{"compound": "mercury zinc sulfide HgZnS2", "space_group": "P3m1, #156", "system": "substitutional In on the Hg site (In_Hg) (site 2 of 3), 1 in 9", "method": "PET-OMat-S (machine-learned potential)", "substitution energy [eV]": -0.77}
{"compound": "Pt4Se5S3", "system": "sheet", "method": "PBEsol", "ΔH_f [eV per atom]": -0.38}
{"compound": "indium gallium oxide InGaO3", "space_group": "R3c, #161", "system": "substitutional Zn on the Ga site (Zn_Ga), 25% Zn", "method": "WC", "total spin moment per cell [Bohr magnetons]": 1, "maximum site-projected spin moment [Bohr magnetons]": 0.101}
{"compound": "As2Se3", "system": "freestanding sheet", "method": "PBE", "VBM depth below vacuum [eV]": 5.19}
{"compound": "Ni-Ti compound NiTi2", "space_group": "Fm-3m, #225", "system": "neutral Ni-on-Ti antisite defect (Ni_Ti), 24-atom cell", "method": "PBE", "N(E) within ~0.4 eV of E_F [states/eV per atom]": 1.476}
{"compound": "SnGeSi6O16", "space_group": "C2", "method": "PBE", "remark": "doubtful: it includes the strain energy of another functional's geometry", "ΔH_f [eV per atom]": -2.37}
{"compound": "Cr2ICl2Br3", "system": "sheet", "method": "HSE06", "VBM depth below vacuum [eV]": 7.45}
{"compound": "Nb-Mo-Al compound NbMoAl10", "space_group": "P312, #149", "system": "neutral Al monovacancy (V_Al) (site 3 of 5), 36-atom cell, from the pure elements", "method": "r2SCAN", "formation enthalpy [eV]": 2.04}
{"compound": "Ga2Al3As5", "space_group": "I-4m2", "system": "(100) surface, 4.1 Å film", "method": "PBE", "surface energy per unit area [J/m^2]": 0.52}
{"compound": "calcium palladium arsenide CaPd2As2", "system": "(100) thin film, about 9 Å thick (on the ordered crystal's own axes)", "method": "PBEsol", "WF [eV]": 4.17}
{"compound": "Cs2MoTlF6", "space_group": "Fm-3m", "system": "(110) surface, 10.1 Å film", "method": "r2SCAN", "nearest-neighbor distance averaged over all atoms [angstrom]": 2.298, "vertical distance between the film's topmost and bottommost nuclei [angstrom]": 9.041, "shortest interatomic distance [angstrom]": 2.024}
{"compound": "In2TeS", "system": "freestanding sheet", "method": "HSE06@PBE", "remark": "doubtful", "VBM depth below vacuum [eV]": 6.12}
{"compound": "tin molybdenum selenide SnMoSe4", "space_group": "P-6m2, #187", "system": "substitutional Sb on the Sn site (Sb_Sn), 1 in 4", "method": "rev-vdW-DF2", "substitution energy [eV]": 0.24}
{"compound": "(100)-oriented ThCr2Si2-type BaPd2As2 surface", "system": "4.5 Å film", "method": "PET-OMat-S (machine-learned potential)", "surface energy per unit area [J/m^2]": 0.48}
{"compound": "GaAl7N6P2", "space_group": "P1, #1", "method": "HSEsol", "calculated maximum bandgap in the neighbourhood of the Fermi energy [eV]": 1.197, "calculated E_gap (HOMO-LUMO) [eV]": 1.197}
{"compound": "Fe-Ir-Al compound FeIrAl2", "space_group": "Fm-3m, #225", "system": "(110) face, 4.1 Å film", "method": "PBEsol", "net magnetization [μB per atom]": 0.58}
{"compound": "tin germanide SnGe3", "space_group": "P-3m1, #164", "method": "r2SCAN", "unit cell dimension a [angstrom]": 4.174, "cell parameter along the c axis [angstrom]": 13.70}
{"compound": "(311)-oriented face-centered cubic Au surface", "system": "6.2 Å film", "method": "PET-OMat-S (machine-learned potential)", "surface energy per unit area [J/m^2]": 0.79, "experiment": "Au (fcc, Fm-3m): mean surface energy 1.4 J/m² (solid surface tension)"}
{"compound": "MnTiO3", "space_group": "R3c", "method": "PBEsol+U", "remark": "not the ground state", "maximum site-projected spin moment [Bohr magnetons]": 4.672, "experiment": "ordered moment 3.9 μB (for Mn, at 2 K, by neutron diffraction)"}
{"compound": "(11-20)-oriented delafossite LaCuO2 surface", "system": "7.6 Å film", "method": "r2SCAN", "surface energy per unit area [J/m^2]": 0.81}
{"compound": "hafnium titanium silicide HfTiSi2", "space_group": "Pmn2_1, #31", "method": "PBEsol", "atomic volume [Å³/atom]": 15.6}
{"compound": "niobium molybdenum selenide NbMoSe4", "system": "freestanding sheet", "method": "LDA", "N(E) within ~0.4 eV of E_F [states/eV per atom]": 0.591}
{"compound": "In2Al2AsSb3", "space_group": "Pm, #6", "system": "substitutional Te on the As site (Te_As) (site 1 of 2), 1 in 4", "method": "PBEsol", "remark": "doubtful: it includes the strain energy of another functional's geometry", "substitution energy [eV]": 0.45}
{"compound": "lithium indium selenide LiInSe2", "space_group": "Pna2_1, #33", "system": "(010) face, 12.8 Å film", "method": "r2SCAN+rVV10", "remark": "doubtful: it includes the strain energy of another functional's geometry", "surface energy per unit area [J/m^2]": 0.51}
{"compound": "(001)-oriented rock-salt InN surface", "system": "14.0 Å film", "method": "optB88-vdW", "remark": "doubtful", "WF [eV]": 4.43}
{"compound": "Ni-Au-Sn compound Ni2AuSn", "space_group": "Cmcm, #63", "system": "(001) face, 8.6 Å film", "method": "vdW-DF-cx", "remark": "doubtful: it includes the strain energy of another functional's geometry", "surface energy per unit area [J/m^2]": 1.55}
{"compound": "niobium tungsten silicide NbWSi4", "space_group": "C2/m, #12", "system": "(100) face, 12.1 Å film", "method": "MACE-MPA-0 (machine-learned potential)", "surface energy per unit area [J/m^2]": 1.97}
{"compound": "niobium tin telluride NbSnTe4", "space_group": "P2/m, #10", "method": "r2SCAN+D3(BJ)-ATM", "N(E) within ~0.4 eV of E_F [states/eV per atom]": 0.450}
{"compound": "Ru2GeSi", "space_group": "P2_1, #4", "method": "HSE06", "remark": "doubtful: the step to a band edge, which was taken from another method's bands, may not hold here", "calculated E_g (direct) [eV]": 0.703, "experiment": "RuSi0.5Ge0.5 (alloy, P213): band gap 0.2 eV (electrical transport)"}
{"compound": "(100)-oriented Pb6S3SeTe2 surface", "space_group": "C2/m, #12", "system": "19.8 Å film", "method": "PBE", "VBM depth below vacuum [eV]": 4.58}
{"compound": "lead tin sulfide PbSnS2", "space_group": "P2_1/m, #11", "system": "freestanding sheet, 2 layers", "method": "HSE06", "calculated E_g (direct) [eV]": 1.911}
{"compound": "HfZr3P4I4", "space_group": "P3m1, #156", "method": "PBE+D3(BJ)", "remark": "doubtful", "m_e* [mₑ]": 0.61}